DFT results

As1 Mn1 O3 [R3m, No. 160] / DFT (PBEsol) / atomic volume 12 Å3/atom
La3 Si2 [P4/mbm, No. 127], ε_biax = -0.8% in the (001) plane / SevenNet-l3i5 (machine-learned potential) / atomic volume 28 Å3/atom
CdZn3O4 [Cm] / PET-OMat-S (machine-learned potential) / atomic volume 13 Å3/atom
N3 Sc2 Y1 [P-3m1, No. 164] / DFT (PBEsol) / atomic volume 12 Å3/atom
Ga1 In1 O3 [Cm, No. 8], ε_biax = +1.2% in the (001) plane / PET-OMat-S+D3(BJ) (machine-learned potential) / atomic volume 13 Å3/atom; vs measured: unstrained Ga1 In1 O3 (P63/mmc): volume 11.42 Å³/atom (diffraction)
SnSiGe2 [P-4m2], -3% uniaxial strain along [100] / PBE+D3(BJ) / atomic volume 25 Å3/atom
Ga1 N6 Sc3 Y2 [P3m1, No. 156] / SevenNet-l3i5 (machine-learned potential) / atomic volume 12 Å3/atom
Ga3 N8 V3 [P-6, No. 174], ε_[11-20] = +1.6%, uniaxial / MACE-MPA-0 (machine-learned potential) / atomic volume 13 Å3/atom